Calculated properties

As measured, Lu2Ir2O7 (Fd-3m) has a = 10.094 Å (pyrochlore, 1.5 K, neutron powder diffraction). We ran DFT-r2SCAN on pyrochlore Lu₂Ir₂O₇ and found that its cell parameter a is 10.06 Å.
When the (100) surface of CrB-type NbB (Cmcm) (8.2 Å film) is calculated with optB88-vdW (remark: doubtful: it includes the strain energy of another functional's geometry), the γ_surf is 3.92 J m-2.
When PdSe₆I₂ (P1̄, no. 2) is calculated with rVV10, the average electron effective mass is 0.55 mₑ.
When Cu substituting for Zn (site 1 of 2) in Cd2Zn3O5 (Imm2) (1 in 9) is calculated with DFT (LDA) (remark: doubtful: it includes the strain energy of another functional's geometry), the ΔE_sub is 2.85 eV.
We ran DFT-r2SCAN on Sr₅Se₄Te (I4/m, no. 87) and found that its formation enthalpy is -2.30 eV/atom.
We ran MS1 on Bi-site Sb (site 1 of 3) in AgBi₃S₅ (C2/m, no. 12) (1 in 18) (remark: doubtful: it includes the strain energy of another functional's geometry) and found that its ΔE_sub is 0.30 eV.
We ran r2SCAN+SOC on HfZrN (112̄0) (P3m1, no. 156) (8.1 Å film) (remark: doubtful: it includes the strain energy of another functional's geometry) and found that its γ_surf is 2.20 J m-2.
We ran MS-B86bl on N-site C (next to 3 Ga and 1 In) in In₄Ga₃AlN₈ (Cmm2, no. 35) (1 in 16) (remark: doubtful: it includes the strain energy of another functional's geometry) and found that its ΔE_sub is 2.84 eV.
We ran SOGGA on neutral interstitial Li in SrCoSeO₆ (P312, no. 149) (27-atom cell) and found that its DOS within ~0.4 eV of E_F is 0.376 states/eV per atom, its spin polarization near the Fermi level is -62.00 %, its net spin magnetization integrated over the cell is 2.001 μ_B and its maximum spin magnetic moment on a single atom is 0.473 μ_B.
When Al₅P₂Sb₃ (I4̄m2, no. 119) is calculated with r2SCANh, the calculated largest spacing between adjacent energy levels near the Fermi level is 1.443 eV and the calculated HOMO-LUMO gap is 1.443 eV.
We ran DFT-r2SCAN on Ti₂WRh (1 1 0) (P4/mmm, no. 123) (8.7 Å film) and found that its DOS within ~0.2 eV of E_F is 1.021 states/eV per atom.
When a neutral Cl vacancy in CsScCdCl6 (P312) (27-atom cell) is calculated with HISS (remark: doubtful: the cell's symmetry or starting geometry may have kept it from a lower structure), the calculated largest spacing between adjacent energy levels near the Fermi level is 4.615 eV and the maximum spin magnetic moment on a single atom is 0.694 μ_B.
When FeAl₃Si₂ (I4cm, no. 108) is calculated with DFT-PBEsol, the DOS within ~0.4 eV of E_F is 0.244 states/eV per atom.
We ran AM05 on Mg-site Ca (next to 1 Mg, 9 Ni, 3 Rh and 3 Y) in Mg₃YRhNi₇ (Cm, no. 8) (1 in 9) and found that its DOS within ~0.4 eV of E_F is 0.930 states/eV per atom.
When Ti₂Nb₂MoNi (P4mm, no. 99) is calculated with vdW-DF-C09, the DOS within ~0.4 eV of E_F is 1.097 states/eV per atom.
When the (100) surface of CoPtPdNi (I-4m2) (7.5 Å film) is calculated with BLYP, the net magnetization is 0.86 μB per atom.
We ran DFT-r2SCAN on Y₂RhNiAl (Imm2, no. 44) and found that its average volume per atom is 19.4 Å3/atom.
When MnCo2Ga8 (Cmmm) is calculated with DFT-HSE06, the net magnetization is 0.35 μB per atom.
We ran DFT-r2SCAN on K₂LaReN₄ (1 0 0) (I4̄, no. 82) (12.1 Å film) and found that its calculated VBM–CBM gap is 2.45 eV.
When Ti-site Zr (site 3 of 4) in WTi₂C₂Si (P3m1, no. 156) (1 in 16) is calculated with MACE-MPA-0 (machine-learned potential), the ΔE_sub is 0.43 eV.
We ran DFT-r2SCAN on Rb₂PtBr₂I₄ (I4/mmm, no. 139) and found that its cell parameter a is 7.934 Å and its c is 10.93 Å.
When the (010) surface of FrNa2Bi (Pmmn) (7.6 Å film) is calculated with DFT-r2SCAN, the γ_surf is 0.25 J m-2.
We ran WC on the (1 0 0) surface plane of GeS₂ (germanium disulfide) (Fdd2, no. 43) (9.2 Å film) and found that its calculated minimum direct energy gap is 1.657 eV.
We ran DFT-r2SCAN on a neutral In-site vacancy (site 3 of 8) in In₈PAs₆Sb (Cm, no. 8) (32-atom cell, from the pure elements) (remark: doubtful) and found that its E_form is 3.80 eV.
When Ru3Ni2Al5 (P2/m) is calculated with DFT-PBEsol, the average volume per atom is 12.7 Å3/atom.
When Rb₃LuSc₂Po₆ (C2/m, no. 12) is calculated with LC-ωPBE, the v_t (polycrystal) is 1.669 km/s and the θ_D^el is 166.2 K.
When a neutral Pt-site vacancy (next to 3 Pt) in La₂Pt₃Sn (P6₃/mmc, no. 194) (36-atom cell) is calculated with DFT-r2SCAN, the average outward displacement of the defect's nearest neighbors is -0.221 Å and the displacement d_max of the most displaced host atom is 0.223 Å.
When W substituting for Au in AuIn2 (Fm-3m) (1 in 8) is calculated with rev-vdW-DF2, the DOS within ~0.4 eV of E_F is 0.400 states/eV per atom.
We ran DFT-r2SCAN on Zr₅Se₈ (R3̄m, no. 166) and found that its average volume per atom is 24.0 Å3/atom.
We ran WC on Y substituting for Zn (site 2 of 2) in CdZnO2 (P2) (1 in 6) (remark: doubtful: it includes the strain energy of another functional's geometry) and found that its ΔE_sub is -4.35 eV.
We ran DFT-PBEsol on NbVCo₂ (1 1 0) (P4/mmm, no. 123) (3.9 Å film) and found that its mean nearest-neighbour (NN) spacing is 2.321 Å, its z_max − z_min of the slab's atomic positions is 2.123 Å and its minimum interatomic distance is 2.244 Å.
When Tl-site Mg in AgTl₂CrCl₆ (C2/m, no. 12) (1 in 8) is calculated with DFT-HSE06, the calculated HOMO-LUMO gap is 1.787 eV, the net spin magnetization integrated over the cell is 13 μ_B and the maximum spin magnetic moment on a single atom is 3.592 μ_B.